Computed values

Formula, Symmetry, System, Theory, Remark, Result, experiment
monoclinic C10H8N2, P21/c, -, LDA, doubtful, hole mass (harmonic mean over directions) 3.159 m_e, -
orthorhombic perovskite InBiO3, Pna21, +1.6% [010] uniaxial strain, PET-OMAD-S (machine-learned potential), -, "energy relative to the unstrained cell 1.325 meV/atom; uniaxial stress, positive in tension 1.942 GPa", -
AuPb4P2, C2/m, -, HSE, -, energy of formation 0.1 eV/atom, -
trigonal InCrO4, P-3m1, same cell size and shape as MoInO4, DD-r2SCANH, -, calculated band gap 4.8 eV, -
rhombohedral BiNaS2, R3m, ordered R3m structure with 40% unlike-atom pairs, r²SCAN, -, volume 24 Å³/atom, -
tetragonal ZnAgGd2, P4/mmm, under biaxial strain of -2% in the (001) plane, GGA-PBEsol, -, net moment 3.7 μB/atom, -
trigonal Sn3Si4C5, P3m1, same cell size and shape as Ge3Si4C5, r²SCAN, -, density of states within about 0.4 eV of the Fermi level 0.245 states/eV per atom, -
Nb8Fe, I4/mmm, -, PET-OMat-S (machine-learned potential), without LO-TO splitting, top optical phonon 220 cm-1, -
alpha-UNa2O4, -, shear strain of +3% between the [100] and [010] directions, HSE, -, calculated smallest direct gap 3.887 eV, -
high-temperature BaSiO3, -, "-3.6% biaxial strain in (100), no Poisson relaxation", r²SCAN, -, mean distance to the nearest neighbour 1.800 Å; shortest distance from Si to its first shell of neighbours 1.591 Å; longest distance from Si to its first shell of neighbours 1.667 Å, -
tetragonal Cu2BaO2, I41/amd, +2% [100] uniaxial strain, HSE, -, calculated band gap 2.6 eV, -
ZrGa2-type Al2Ti, -, shear strain of +6.75% between the [001] and [010] directions, HSE, -, calculated band gap 0.0 eV, -
orthorhombic FeLa3O6, Cmc21, -, TASK, -, net moment 0.5 μB/atom, -
tetragonal SnPbO3, I4/mcm, under biaxial strain of +1.5% in the (001) plane, r²SCAN, -, volume 14 Å³/atom, unstrained SnPbO3 (Fd-3m): volume = 15.39 Å³/atom (diffraction)
trigonal BiSnCd2Au, P3m1, -, MACE-MPA-0 (machine-learned potential), -, shear modulus (Hill average) 6.85 GPa; Young's modulus (Hill average) 19.52 GPa; elastic constant C11 48.04 GPa; elastic constant C12 39.65 GPa; elastic constant C13 39.51 GPa; elastic constant C33 53.92 GPa, -
rhombohedral P4Te3, R-3m, -, r2SCAN+D3(BJ), -, calculated band gap 0.0 eV, -